Calculated properties

formula  space group  theory  V/N [Å^3/atom]  experimental value
orthorhombic Cs2CN2HCl  Pnma, orthorhombic  r²SCAN  24.0  -
rhombohedral K2Ag2Cd  R-3m, rhombohedral  r²SCAN  40.1  -
Na3Ga5S6  C2/m  r²SCAN  21.5  -
LiN  Pmmm  r²SCAN  11.1  -
cubic CdTl6Sb  Fm-3m, cubic  r²SCAN  29.4  -
rhombohedral metaboric acid  R-3m, rhombohedral  HSE06  5.4  HBO2 (P21/c): volume = 8.79 Å³/atom (183 K, diffraction)
rhombohedral SrNi12B6  R-3m, rhombohedral  r²SCAN  10.1  volume = 10.42 Å³/atom (diffraction)
hexagonal Th3ScSi6  P6/mmm, hexagonal  r²SCAN  22.4  -
rhombohedral LaZnAsTe  R3m, rhombohedral  r²SCAN+rVV10  29.4  -
GaVO4  I41md  r²SCAN  9.8  -
tetragonal bismuth(III) phosphate  I-42m, tetragonal  r²SCAN  12.8  BiPO4 (P21/m): volume = 13.44 Å³/atom (diffraction)
monoclinic ZnBeB2O5  P21/c, monoclinic  r²SCAN  9.1  -
triclinic niobium pentabromide  P-1, triclinic  r²SCAN+rVV10  30.6  volume = 30.28 Å³/atom (215 K, diffraction)
cubic ZrPt2Zn  Fm-3m, cubic  r²SCAN  16.6  -
GaNH2  P3m1  HSE06+D3  10.0  -
trigonal HfZrSbI2  P3m1, trigonal  r²SCAN+rVV10  30.4  -
hexagonal CaIn2  P63/mmc, hexagonal  r²SCAN  27.0  -
cubic NaTl2BiCl6  Fm-3m, cubic  r²SCAN+rVV10  29.7  -
orthorhombic BaAu2Bi2  Cmmm, orthorhombic  PBE  29.4  -
cubic Nb4Mn4GaSb3  P-43m, cubic  PBE  18.4  -
orthorhombic TlCuTe  Pnma, orthorhombic  r²SCAN+rVV10  24.1  -
rhombohedral Li9Y  R-3m, rhombohedral  PBEsol  22.2  -
tetragonal YAu2Al2  I4/mmm, tetragonal  r²SCAN  19.6  -
tetragonal Yb2InGe2  P4/mbm, tetragonal  r²SCAN  22.6  volume = 22.30 Å³/atom (120 K, diffraction)